Be₂B₃ (R3̄m, No. 166)
functional: DFT (PBE)
ρ: 2.34 g/cc
formation energy with respect to competing phases: -4 meV atom⁻¹
energy of cohesion: 5.26 eV per atom
total DOS at the Fermi energy: 0.11 per eV per atom

K₃Si₂F₁₁ (Cmme, No. 67)
functional: r2SCAN+rVV10
ρ: 2.61 g/cc
energy of cohesion: 4.78 eV per atom

Ca6FeN5 (P63/mcm)
functional: DFT (r2SCAN)
remark: the magnetic order is undecided
maximum local magnetic moment: 2.16 Bohr magnetons
spontaneous magnetization: 0.00 T

PbFeO(BO₃) (Pnma, No. 62)
functional: DFT (r2SCAN)
ρ: 6.08 g/cc
formation energy with respect to competing phases: 141 meV atom⁻¹
energy of cohesion: 5.36 eV per atom

NaInS₂ (R3̄m, No. 166)
functional: r2SCAN+rVV10
atomic volume: 20.6 A^3/atom
experiment: volume 20.76 Å³/atom (diffraction)

Na2AgSbS4 (I-4)
functional: DFT (r2SCAN)
ΔHf: -0.67 eV per atom

RbNaPbTe₂ (I4̄m2, No. 119)
functional: HSEsol
computed bandgap energy: 0.81 eV

Gd₂C₃ (gadolinium sesquicarbide) (I4̄3d, No. 220)
functional: DFT (r2SCAN)
atomic volume: 14.5 A^3/atom

Be₃H₄ClF (P1, No. 1)
functional: DFT (r2SCAN)
atomic volume: 11.7 A^3/atom

LiFeF4 (I41md)
functional: hybrid DFT (HSE06)
ΔHf: -2.81 eV per atom

Th6O3N3Te8 (P-4m2), no spin
functional: r2SCAN+rVV10
computed bandgap energy: 0.00 eV

RbAlF₄ (rubidium tetrafluoroaluminate) (P4/mmm, No. 123)
functional: hybrid DFT (HSE06)
ΔHf: -3.50 eV per atom

Mn₃Al₈O₁₈ (P2/c, No. 13)
functional: r2SCAN+U
remark: the magnetic order is undecided
maximum local magnetic moment: 2.60 Bohr magnetons
spontaneous magnetization: 0.14 T
ferromagnetic stabilization energy relative to the lowest competing magnetic order: -8 meV per magnetic atom

Ca2Mn(AsO4)2·2H2O (P21/c)
functional: r2SCAN+U+rVV10
maximum local magnetic moment: 4.25 Bohr magnetons
spontaneous magnetization: 0.00 T
ferromagnetic stabilization energy relative to the lowest competing magnetic order: -2 meV per magnetic atom

TlAg₃O₃ (P2/c, No. 13)
functional: DFT (r2SCAN)
ρ: 8.47 g/cc
formation energy with respect to competing phases: 23 meV atom⁻¹
energy of cohesion: 3.10 eV per atom
total DOS at the Fermi energy: 0.10 per eV per atom

CdMn₃O₄ (P6₃mc, No. 186)
functional: r2SCAN+U
ΔHf: -1.78 eV per atom